Calculated properties

Bi5LaO9 in #8 by QSGW with the vertex → QP energy gap at the vertex-corrected QSGW level 2.78 eV, lowest direct QP bandgap (QSGW incl. vertex correction) 2.78 eV
Sc2MgTe4 in #227 by QSGW with the vertex → QP energy gap at the vertex-corrected QSGW level 1.56 eV, lowest direct QP bandgap (QSGW incl. vertex correction) 1.56 eV
CdI2-type hafnium disulfide by QSGW with the vertex → QP energy gap at the vertex-corrected QSGW level 2.17 eV, lowest direct QP bandgap (QSGW incl. vertex correction) 3.07 eV [observed: band gap = 1.7 eV]
Ba2NF in #166 by QSGW with the vertex → QP energy gap at the vertex-corrected QSGW level 2.71 eV, lowest direct QP bandgap (QSGW incl. vertex correction) 2.71 eV
Ag3PSe4 in #31 by QSGW with the vertex → QP energy gap at the vertex-corrected QSGW level 1.71 eV, lowest direct QP bandgap (QSGW incl. vertex correction) 1.87 eV
PtSiSb in #61 by QSGW with the vertex → QP energy gap at the vertex-corrected QSGW level 0.25 eV, lowest direct QP bandgap (QSGW incl. vertex correction) 0.44 eV